Simulation summary

Calculations on nickeline (NiAs) in P63/mmc (+0.75% uniaxial strain along [0001]) with CHGNet 0.3.0 (machine-learned potential) yield an atomic volume of 14 Å³/atom. As measured, unstrained NiAs (P63/mmc) has a volume of 14.07 Å³/atom (diffraction).
Calculations on O3-type NaCoO2 with DFT-PBEsol yield an atomic volume of 9 Å³/atom.
Calculations on BAlN2 in P-4m2, No. 115 with DFT-PBE yield an atomic volume of 8 Å³/atom.
Calculations on ZnSe (+2.4% (001) biaxial strain) with DFT-PBE yield a minimum optical phonon frequency ω_min at the Γ point (imaginary modes negative) of 202.8 1/cm.
Calculations on TaWN in P4/nmm, No. 129 with DFT-r2SCAN (remark: doubtful: it includes the strain energy of another functional's geometry) yield a formation energy of -0.8 eV per atom.
With DFT-PBEsol, we obtain for rock-salt SrS in Fm-3m (+3.6% uniaxial strain along [111], other dimensions held) a ΔE vs. the undeformed cell of 8.956 meV/atom and a uniaxial stress (tension positive) of 3.077 GPa.
With DFT (LDA), we obtain for Na3LiF4 in Pm-3m, No. 221 an atomic volume of 11 Å³/atom.
With PBE+D3(BJ), we obtain for dyscrasite (Ag3Sb) in Pmm2, No. 25 a computed band-gap energy of 0.0 eV. Experiment gives Ag3Sb (phase not stated) a band gap of 0 eV (metallic, no gap).
Calculations on L12 TiPd3 in Pm-3m, No. 221 (using the TiZn3 cell parameters) with DFT-PBE (remark: doubtful) yield a N(E) within ~0.2 eV of E_F of 0.360 states/eV per atom.
With DFT-PBEsol, we obtain for CaSi2Ge2 in P-3m1 a phonon-limited basal-plane resistivity at room temperature of 16.29 μΩ·cm, a 300 K lattice-scattering resistivity along c of 37.13 μΩ·cm, a dimensionless electron–phonon coupling λ_el-ph of 0.360 and an average distance an electron travels between collisions at room temperature of 11.44 nm.
With DFT-PBEsol, we obtain for Ag2Sn in R-3m, No. 166 a mass density of 9.512 g/cm3, an average nearest-neighbor distance of 2.872 angstrom, an a-axis lattice constant of 3.133 angstrom, a unit-cell parameter c of 20.61 angstrom and an average distance from the Sn site to its 12 nearest neighbors of 3.049 angstrom.
With DFT-r2SCAN, we obtain for TaCuNiAl in P4mm, No. 99 a minimum optical phonon frequency ω_min at the Γ point (imaginary modes negative) of 137.9 1/cm, a phonon-limited basal-plane resistivity at room temperature of 17.42 μΩ·cm, a 300 K lattice-scattering resistivity along c of 22.68 μΩ·cm, a dimensionless electron–phonon coupling λ_el-ph of 0.627 and an average distance an electron travels between collisions at room temperature of 5.564 nm.
With DFT-PBE, we obtain for NbV in Pm-3m (remark: doubtful: it includes the strain energy of another functional's geometry) a mixing enthalpy (reference states: V and Nb, both in space group Im-3m) of 53.45 meV/atom.
With DFT-r2SCAN, we obtain for TaWMoP3 in P-6 a phonon-limited basal-plane resistivity at room temperature of 23.43 μΩ·cm, a 300 K lattice-scattering resistivity along c of 16.54 μΩ·cm, a dimensionless electron–phonon coupling λ_el-ph of 0.237 and an average distance an electron travels between collisions at room temperature of 11.32 nm.
With DFT-PBE, we obtain for TiTaC2 in R-3m, No. 166 a N(E) within ~0.2 eV of E_F of 0.302 states/eV per atom and an average band velocity magnitude at E_F of 6.705 10⁵ m/s.
With DFT-PBEsol, we obtain for Zn3STe2 in I-4m2, No. 119 (remark: doubtful) an average high-frequency dielectric constant of 8.366 and a static refractive index n(0) averaged over directions of 2.892.